* chromium thiobromide [Pmmn], 2D form, 2 layers thick: DFT-LDA electron affinity 5.51 eV
* ordered Hf0.5Zr0.5O2 [P21], (100) surface, 5.0 Å thick film: DFT (PBEsol) electron affinity 3.91 eV
* NaCl-type calcium monotelluride, (110) surface, 20.0 Å thick film: DFT-LDA electron affinity 2.93 eV; vs measured: CaTe (Fm-3m): electron affinity = 3.53 eV (temperature dependence of conductivity and thermionic emission)
* YScInN3, slab model of the (010) surface, roughly 7 angstroms thick, using the ordered phase's crystallographic axes, outermost yttrium atoms replaced by aluminum: DFT (PBE) electron affinity 3.89 eV
* α-caesium chloride [Pm-3m], (110) surface, 11.5 Å thick film: DFT-LDA electron affinity 1.20 eV
* CuInTe2 [I-42d], (110) surface, 8.7 Å film: DFT-LDA electron affinity 4.09 eV
* chalcopyrite AISe [I-42d], (110) surface, 4.4 Å thick film: DFT-LDA electron affinity 4.15 eV
* ordered YSc0.5In0.5N2 [P4mm], (110) surface, 7.1 Å thick film: DFT (PBEsol) electron affinity 2.52 eV
* wurtzite gallium monophosphide [P63mc], (11-20) surface, 3.8 Å thick film: WC electron affinity 3.89 eV; vs measured: GaP (F-43m): electron affinity = 4 eV (300 K)
* ordered AlP0.5As0.5 [R3m], (11-20) surface, 15.8 Å thick film: DFT (r2SCAN) electron affinity 4.38 eV
* ordered WS1.5Se0.5 [Cm], 2D form, 1-layer slab: PBE+D3(BJ) (remark: doubtful) electron affinity 3.90 eV
* cadmium germanium nitride [R3m], (11-20) surface, 8.4 Å thick film: DFT-LDA electron affinity 5.35 eV
* zinc blende ZnSe [F-43m], (110) surface, 6.0 Å thick film: revPBE+D3(BJ) electron affinity 3.49 eV; vs measured: electron affinity = 4.12 eV ((110) face, photoemission ionisation energy minus band gap)
* Y2Si3N4O3 [P-421m], (100) surface, 11.5 Å film: LAK electron affinity 2.67 eV
* cubic boron monoarsenide [F-43m], (110) surface, 8.4 Å thick film: LAK electron affinity 4.62 eV
* zinc blende mercury(II) selenide [F-43m], (110) surface, 6.6 Å thick film: DFT (PBEsol) electron affinity 4.75 eV
* ordered Ga0.75Al0.25As [P3m1], (11-20) surface, 4.0 Å thick film: DFT (r2SCAN) electron affinity 3.67 eV
* titanium(IV) oxide(B), (100) surface, 17.5 Å thick film: SCAN electron affinity 4.69 eV; vs measured: TiO2 (phase not stated): electron affinity = 3.9 eV
* BiSbTe3 [P21/m], sheet, 2 layers: DFT-LDA electron affinity 4.68 eV
* ordered W0.25Mo0.75S2 [Pm], 2D form, 2 layers thick: DFT (r2SCAN) (remark: doubtful) electron affinity 4.14 eV
* SiSSe, 2D form: DFT (r2SCAN) (remark: doubtful) electron affinity 5.25 eV
* low cristobalite (silicon(IV) oxide), (100) surface, 7.6 Å thick film: DFT (PBE) electron affinity 2.49 eV; vs measured: SiO2 (amorphous): electron affinity = 0.9 eV (300 K, approximate)
* Sn2PtSSe5 [Cm], 2D form, 2 layers thick: r2SCAN+D3(BJ) (remark: doubtful) electron affinity 4.62 eV
* GeSiN2O [Cm], (010) surface, 6.0 Å film: r2SCAN+rVV10 electron affinity 4.45 eV